First-principles data

orthorhombic Mn3Mo (#71) / OFR2 / net spin moment 0.93 μB per atom
cubic Mn3Co (#221), same cell size and shape as Mn3Ir / WC / net spin moment 3.25 μB per atom
trigonal LiSrCuF6 (#149), under uniaxial strain of +2.25% in the [1-100] direction / PBEsol+SOC / net spin moment 0.22 μB per atom
tetragonal CrP (#109), same cell size and shape as VP / TASK / net spin moment 0.88 μB per atom
trigonal Rh3NiGa2 (#164) / hybrid DFT (HSE06) / net spin moment 0.31 μB per atom
orthorhombic MnCo4Cd2In (#47), same cell size and shape as MnCo4Al2In / DFT (PBEsol) (remark: doubtful) / net spin moment 0.56 μB per atom
orthorhombic Rb2V2Br5Cl (#38) / PBEsol+SOC (remark: not the ground state) / net spin moment 0.60 μB per atom
Hf2CrMn3 (R-3m), +0.75% uniaxial strain along [1-100] / DFT (PBEsol) / net spin moment 0.32 μB per atom
tetragonal rutile VO2, at a pressure of 5 GPa / DFT (PBEsol) / net spin moment 0.33 μB per atom
L21 FeCo2Ga, +1.6% equibiaxial strain in (001) / rSCAN / net spin moment 1.31 μB per atom; vs experiment: unstrained FeCo2Ga (Fm-3m): saturation moment per atom 1.3 μB (low temperature compared to Tc, SQUID magnetometry)
cubic Zr3MnO (#221), uniaxial [110] strain of -3%, laterally clamped / PBEsol+U / net spin moment 0.73 μB per atom
FeV (Pm-3m), -3% biaxial strain in the (001) plane / HLE17 (remark: doubtful) / net spin moment 0.02 μB per atom; vs experiment: unstrained FeV (CuZn type, Pm-3m): saturation moment per atom 0.49 μB (0 K, ordered state)
hexagonal TiCoGe (#189) / DFT-LDA / net spin moment 0.06 μB per atom
trigonal VSnS2Se2 (#164), -2% equibiaxial strain in (0001) / OFR2 / net spin moment 0.17 μB per atom
orthorhombic MnCoNi4 (#25) / vdW-DF2 / net spin moment 1.19 μB per atom
NiGaO3 (P63/mmc), +1% biaxial strain in the (11-20) plane, other dimensions held / DFT-LDA / net spin moment 0.20 μB per atom
ZrNb2MoS8 (P3m1) / r²SCAN+D3(BJ) (remark: doubtful: two programs disagree under rVV10) / net spin moment 0.13 μB per atom
tetragonal HfCo2Au (#123) / rVV10 / net spin moment 0.22 μB per atom
orthorhombic GdCo2IrPt2 (#74) / r²SCAN+SOC / net spin moment 1.82 μB per atom
trigonal Fe2CoIr6 (#162) / optB88-vdW / net spin moment 0.75 μB per atom
orthorhombic MnAlPb (#62) / HLE16 / net spin moment 1.23 μB per atom
RuCo2Ag (P3m1), at 6 GPa / DFT-LDA / net spin moment 0.69 μB per atom
fct CoPt, under uniaxial strain of -1% in the [001] direction / DFT (PBEsol) / net spin moment 1.11 μB per atom; vs experiment: unstrained CoPt (P4/mmm): net moment 1.2 μB/atom
monoclinic Ca2HfVN4 (#10), same cell size and shape as Ca2HfTaN4 / DFT-LDA / net spin moment 0.05 μB per atom